First-principles data

According to r²SCAN, Zn(OH)F (P21) has a mean atomic volume of 10 Å3/atom. When Zn(OH)F (Pnma) is measured, the volume is 9.38 Å³/atom (diffraction). At the r²SCAN+U level, FeNaO2 (P2_1/c, No. 14) shows a mean atomic volume of 14 Å3/atom. As measured, FeNaO2 (Pna21) has a volume of 13.60 Å³/atom (diffraction). At the GGA-PBE level, ZnBaAsH (P3m1, No. 156) shows a mean atomic volume of 21 Å3/atom. According to r²SCAN+rVV10, Cs2KAuF6 (P4/m) has a mean atomic volume of 20 Å3/atom. At the r²SCAN level, AlWSi (P3_212, No. 153) shows a mean atomic volume of 14 Å3/atom. According to r²SCAN, IrCoTa4 (I422, No. 97) has a mean atomic volume of 16 Å3/atom. According to r²SCAN+U, KCaMnO4 (Cm) has a mean atomic volume of 15 Å3/atom. At the r²SCANh level, BeLi2SiO4 (I-4, No. 82) shows a mean atomic volume of 9 Å3/atom. As measured, BeLi2SiO4 (Pc) has a volume of 8.88 Å³/atom (diffraction). According to r²SCAN, AlFe2Sr3O8 (Pmmm, No. 47) has a mean atomic volume of 12 Å3/atom. At the r²SCAN+rVV10 level, Ta7Te4 (Amm2, No. 38) shows a mean atomic volume of 24 Å3/atom. At the r²SCAN+D4 level, Y2H5Cl (P3m1, No. 156) shows a mean atomic volume of 12 Å3/atom. According to r²SCAN+rVV10, PbSr3Te4 (P4/mmm, No. 123) has a mean atomic volume of 36 Å3/atom. At the r²SCAN level, WOsGe (F-43m) shows a mean atomic volume of 17 Å3/atom. At the r²SCAN level, Cu5Cs18O6Te6 (P1, No. 1) shows a mean atomic volume of 41 Å3/atom. At the r²SCAN level, BaIr4As12 (Im-3) shows a mean atomic volume of 19 Å3/atom. At the r²SCAN+rVV10 level, ScSbSe2S (Pnma, No. 62) shows a mean atomic volume of 25 Å3/atom.